NaAlAsH in No. 186, under 6 GPa pressure by hybrid DFT (HSE06) => V/N 16.4 Å3/atom
Li-Zr-Ir-Ni compound LiZrIrNi in No. 216 by rSCAN => V/N 14.7 Å3/atom
CdZnGa₄O₈ (cadmium zinc gallium oxide) in No. 160 by DFT (r2SCAN) => V/N 10.9 Å3/atom
Ca-Cd compound Ca₅Cd in No. 123 by DFT (LDA) => V/N 33.3 Å3/atom
cadmium telluride (CdTe) in No. 62 by DFT (PBEsol) => V/N 32.4 Å3/atom [lab value: CdTe (F-43m): volume 34.01 Å³/atom (diffraction)]
Mg₃Zr₂TiN₆ (magnesium zirconium titanium nitride) in No. 12 by HSEsol+SOC => V/N 10.6 Å3/atom
YHAt₂ in No. 194 by r2SCAN+D3(BJ) => V/N 28.5 Å3/atom
ScTiCu₄GaAl in No. 123 by PET-OMAD-S (machine-learned potential) => V/N 13.7 Å3/atom
K₄CdAs₂ (potassium cadmium arsenide) in No. 166 by PET-MAD-S 1.6 (machine-learned potential) => V/N 38.4 Å3/atom [lab value: volume 38.42 Å³/atom (diffraction)]
La2Rh3Ni in R-3m by DFT (r2SCAN) => V/N 18.0 Å3/atom
DyCoSi3 in I4mm by MACE-MPA-0 (machine-learned potential) => V/N 15.7 Å3/atom
Ba₂ErTaO₆ (barium erbium tantalum oxide) in No. 225 by MACE-MPA-0 (machine-learned potential) => V/N 15.3 Å3/atom
MgPd₅As (magnesium palladium arsenide) in No. 123 by r2SCAN-L => V/N 16.1 Å3/atom
Ga₃P₂As in No. 156, (0001)-plane biaxial strain: -1.5% by MS2 => V/N 21.0 Å3/atom
NaTlFe2S4 in Cm by DFT (PBEsol) (remark: not the ground state; doubtful) => V/N 20.0 Å3/atom
LiF2 in P-1 by DFT (PBEsol) => V/N 11.1 Å3/atom